Simulation summary

PBE gives C15 TaV2 (space group Fd-3m) an enthalpy of formation of -0.11 eV per atom. PBE0@PBE predicts that AgAsO3 (space group C2/c) (+3.6% shear strain between [100] and [010]) has a calculated direct band gap of 3.060 eV. GLLB-SC predicts that NbNO (space group I4_1md) has an average electron effective mass of 0.54 m₀. PBE gives an atomically thin sheet of FeRuCSe (fixed RuFeCTe cell) an E_vac − EF of 4.75 eV. r²SCAN predicts that Fe2IrPd intermetallic (space group P4/mmm) ((001) biaxial strain, ε∥ = +1.6%, ε⊥ = 0) has a magnetic moment per atom of 0.00 μB per atom. PBE predicts that BaSrRu2O6 (space group Amm2) has a V/N of 12.9 Å^3/atom. PET-OMAD-S (machine-learned potential) predicts that Lu2Ni12P7 (space group P-6) (+4.5% biaxial strain in the (0001) plane, other dimensions held) has an elastic strain energy of 55.31 meV atom⁻¹ and an avg. in-plane stress (+ = tension) of 14.79 GPa. MACE-MPA-0 (machine-learned potential) predicts that ordered Ge2.5Si0.5N4 (space group R-3m) (biaxially strained by +2% in the (10-10) plane) has an elastic strain energy of 11.44 meV atom⁻¹ and an avg. in-plane stress (+ = tension) of 8.909 GPa. r²SCAN predicts that boron nitride (BN) (space group F-43m) (at 3 GPa) has a calculated direct band gap of 9.570 eV. Measurements on BN (hexagonal (layered), P63/mmc) find a smallest direct gap of 6.42 eV (film, 300 K, photocurrent excitation spectroscopy). HSE06@PBE gives ordered Sn0.5Ge1.5SiN4 (space group Pm) (-0.8% [010] uniaxial strain) a calculated direct band gap of 3.617 eV. PBE predicts that TiV2NbO8 (titanium vanadium niobium oxide) (space group C2/m) (biaxially strained by +1.6% in the (010) plane) has a V/N of 11.0 Å^3/atom. rev-vdW-DF2 gives hcp rhenium (space group P6_3/mmc) (remark: without LO-TO splitting) a highest optical phonon frequency at Γ of 113 cm^-1.